Task: estimate the DFT (PBEsol) result for Ni4AgPdSn8 (C2/m) ((001) in-plane biaxial strain of -2%).
Answer: density of states within about 0.4 eV of the Fermi energy 0.350 states/eV per atom, strain-induced change in total energy 8.623 meV per atom and average of the two in-plane principal stresses (tension taken as positive) -3.527 GPa

Q: What does optPBE-vdW give for perovskite SrFeO3?
A: The magnetic moment is 0.7 Bohr magnetons per atom.
Measurements on SrFeO3 (Pm-3m) find a saturation moment per atom of 0.7 μB (in a saturating field, 4 K, pulsed-field magnetization along [111]).

Q: What does r2SCAN+D3(BJ) give for Ni2In-type CaH2 (input structure in space group P63/mmc)?
A: The E_onset (α = 10 μm⁻¹) is 2.949 eV, the R(589 nm) is 16.36 %, the refractive index at 589 nm is 2.358, the k (589 nm) is 0.000, the refractive index at 193 nm is 1.354 and the k (193 nm) is 1.839.

Q: What does DFT-LDA give for Pt7Ni4 (P-1) (remark: doubtful: it includes the strain energy of another functional's geometry)?
A: The enthalpy of formation is 0.0 eV atom⁻¹.

Q: What does DFT (PBEsol) give for Zn2SnAs3 (Cm) (Imm2 site ordering)?
A: The density of states within about 0.4 eV of the Fermi energy is 0.384 states/eV per atom and the total-energy difference E − E(ordered Cc) is 0.609 meV per atom.

Q: What does spline MEAM (force field) give for body-centered cubic Mo (uniaxial strain ∥ [001]: +2.4%)?
A: The strain-induced change in total energy is 9.607 meV per atom and the uniaxial stress (tension positive) is 7.988 GPa.

Q: What does HSEsol give for Cs3MoO3Cl3 (R3)?
A: The calculated Eg is 4.7 eV.

Q: What does r2SCAN+rVV10 give for Co2MnNi6 (C2/m) (remark: doubtful: it includes the strain energy of another functional's geometry)?
A: The enthalpy of formation is -0.1 eV atom⁻¹.